CrB-type MnB, (010) in-plane biaxial strain of -1.6% by LDA (remark: doubtful: the pseudopotential, basis or grid may have caused an error) => largest on-site spin moment 1.806 μB
SrPdBr6 (R-3), -1% uniaxial strain parallel to [1-100] by GGA-PBEsol => E_strain 0.165 meV per atom, tension-positive uniaxial stress -0.171 GPa
Co8RuIr (P3m1) by GGA-PBEsol => DOS within ~0.2 eV of EF 1.049 states/eV per atom, spin polarization near the Fermi level -20.43 %, largest on-site spin moment 1.623 μB
Pd3IrGe4 (C2/m), on the lattice of Co3IrGe4 by r²SCAN => DOS within ~0.2 eV of EF 0.300 states/eV per atom
Mo8Ni (I4/mmm) by optB88-vdW (remark: doubtful: it includes the strain energy of another functional's geometry) => E_form 0.10 eV atom⁻¹
SrLaCuS3 (Cmcm), +1.6% uniaxial strain along [010] by r²SCAN => lattice parameter a 4.040 angstrom, lattice constant b 13.18 angstrom, lattice parameter c 10.81 angstrom, crystal density 4.460 g/cm^3, nearest-neighbor distance averaged over all atoms 2.556 angstrom, min. La–1NN distance 2.870 angstrom
HfZrTi2Se8, sheet by GW (G0W0@r2SCAN) => computed minimum direct energy gap 0.985 eV
NbTa2SiC4 (P3m1) by PET-MAD-S 1.6 (machine-learned potential) => GH 88.01 GPa, VRH Young's modulus 231.9 GPa, single-crystal elastic constant C11 334.0 GPa, single-crystal elastic constant C12 129.7 GPa, single-crystal elastic constant C13 165.3 GPa, single-crystal elastic constant C33 318.6 GPa
HfMn3Ga8 (P3m1), at 1.5 GPa by SevenNet-l3i5 (machine-learned potential) => volume per atom 16.1 Å^3/atom
Ti2GeN (P63/mmc) by GGA-PBEsol => DOS within ~0.2 eV of EF 0.519 states/eV per atom
ordered SbGaS1.5Te1.5 (R3m) by r2SCAN+rVV10 => E_form -0.29 eV atom⁻¹
TiTaCo5Pt (Pmm2) by MS-B86bl => E_form -0.38 eV atom⁻¹
Ru2Co3PtAl6 (P4/mmm) by PET-OMat-S (machine-learned potential) (remark: without LO-TO splitting) => highest optical phonon frequency at Γ 377 1/cm
CoPdNi4 (C2/m), -1.5% uniaxial strain parallel to [100] by PET-OMat-S (machine-learned potential) => volume per atom 11.6 Å^3/atom
Mn2CrGeS6 (R3), +3% uniaxial strain parallel to [0001] by GGA-PBEsol => DOS within ~0.2 eV of EF 0.514 states/eV per atom, spin polarization near the Fermi level -67.80 %, largest on-site spin moment 2.393 μB, E_strain 4.869 meV per atom, tension-positive uniaxial stress 3.327 GPa
MoFe2Ni5 (I4/mmm) by PET-OMat-S (machine-learned potential) => K0 187 GPa
CsRbRuCl4Br2 (I-4m2) by LDA => total magnetic moment per atom 0.22 μ_B/atom
RhNiAl2 (Pmma) by GGA-PBEsol => DOS within ~0.2 eV of EF 0.438 states/eV per atom
NiO (R-3m) by GGA-PBEsol => total magnetic moment per atom 0.00 μ_B/atom
CoPt6In (P4/mmm), +1% biaxial strain in the (001) plane by r²SCAN (remark: not the ground state) => computed band gap Eg 0.00 eV
Co3Ni2AgIn2 (R3m), at the lattice parameters of Pd3Ni2AgIn2 by r²SCAN => DOS within ~0.2 eV of EF 0.697 states/eV per atom, spin polarization near the Fermi level -56.33 %, largest on-site spin moment 1.918 μB
Ti2Co3Ag2 (R3m) by SevenNet-l3i5 (machine-learned potential) => lowest zone-center optical phonon frequency (negative if imaginary) 35.13 1/cm
ordered Ba0.5Sr0.5Ga2 (P2/m) by SevenNet-0 (machine-learned potential) => K0 35 GPa
NbC (P63/mmc) by PET-MAD-S 1.6 (machine-learned potential) => E_form -0.69 eV atom⁻¹; vs experiment: NbC (Fm-3m): formation enthalpy = -138.9 kJ/mol, or -0.7198 eV/atom (298 K)
Al4CN2Se (I-42m) by HSE => computed band gap Eg 1.33 eV
C5H6N2O5 (P-1), 3 GPa by r2SCAN+D3(BJ) => computed minimum direct energy gap 2.672 eV
CeAu2Si2 (I4/mmm) by GGA-PBEsol => spin polarization near the Fermi level 71.66 %, largest on-site spin moment 0.550 μB; vs experiment: ordered moment = 1.29 μB (for Ce, 5 K, ordered moment of the A-type antiferromagnet)
InGa5P2As4 (P3m1) by MACE-MPA-0 (machine-learned potential) => lowest zone-center optical phonon frequency (negative if imaginary) 33.70 1/cm
FeCo9Ni2 (P3m1) by GGA-PBEsol => single-crystal elastic constant C13 123.3 GPa, single-crystal elastic constant C33 443.9 GPa, single-crystal elastic constant C44 91.05 GPa, largest on-site spin moment 2.274 μB, Poisson's ratio νH in the Hill approximation 0.301, speed of sound (longitudinal, polycrystalline) 6.361 km s⁻¹
BaPt2Si (P63/mmc) by HSE => volume per atom 22.8 Å^3/atom
KScRu2O6 (P4/mmm), 6 GPa by rSCAN => DOS within ~0.2 eV of EF 0.538 states/eV per atom
ordered Ga0.5Al1.5NP (P3m1), under biaxial strain of +1.5% in the (11-20) plane, other dimensions fixed by HSE12 => computed minimum direct energy gap 0.210 eV